Calculated properties

MACE-MPA-0 (machine-learned potential) gives Ga3AlN3P (space group P3m1, No. 156) a volume per atom of 13.3 Å³/atom. r2SCAN gives BaTiGe (space group P4/nmm, No. 129) (biaxial ε_∥ = -0.8%, (001) plane) a volume per atom of 32.3 Å³/atom. SevenNet-l3i5 (machine-learned potential) gives Mn3Co3Sn2 (space group P4mm, No. 99) (remark: not the ground state) a volume per atom of 13.5 Å³/atom. PBEsol predicts that ordered GeS0.5Te0.5 (space group Cm, No. 8) (pressurized to 6 GPa) has a volume per atom of 20.6 Å³/atom. optB86b-vdW gives hexagonal diamond Sn (space group P63/mmc) a volume per atom of 35.8 Å³/atom. As measured, Sn (I41/amd) has a volume of 27.06 Å³/atom (298 K, diffraction). PBE predicts that Cd4CCl4 (space group I4/mmm, No. 139) has a volume per atom of 20.0 Å³/atom. PBEsol predicts that ordered Sn0.5Si0.5HfO4 (space group P2, No. 3) has a volume per atom of 10.9 Å³/atom. MACE-MPA-0 (machine-learned potential) predicts that LiNbO3-type zinc metastannate has a volume per atom of 11.7 Å³/atom. AM05 predicts that hafnium germanate (HfGeO4) (space group P-4m2, No. 115) has a volume per atom of 10.5 Å³/atom. Experimentally, HfGeO4 (I41/a) has a volume of 10.34 Å³/atom (diffraction). PBE gives BaCd2Sb2 (space group P-3m1, No. 164) a volume per atom of 33.3 Å³/atom. PET-OMAD-S (machine-learned potential) gives zinc silicon nitride (ZnSiN2) (space group P3m1, No. 156) a volume per atom of 10.5 Å³/atom. PBEsol gives Sr2MgSn2O7 (space group P-421m, No. 113) a volume per atom of 16.5 Å³/atom. MACE-MPA-0 (machine-learned potential) predicts that CuAu-ordered GaP0.5As0.5 (biaxial ε_∥ = +1.6%, (001) plane) has a volume per atom of 22.6 Å³/atom. SCAN predicts that cubic lead zirconate (space group Pm-3m, No. 221) has a volume per atom of 14.3 Å³/atom. In experiments on PbZrO3 (Pbam), the volume is 14.27 Å³/atom (100 K, diffraction). r2SCAN predicts that PbCdSe2 (space group R-3m, No. 166) (biaxial ε_∥ = +1.5%, (0001) plane) has a volume per atom of 26.4 Å³/atom. PET-OMAD-S (machine-learned potential) gives wurtzite Si0.5Ge0.5 a volume per atom of 21.2 Å³/atom.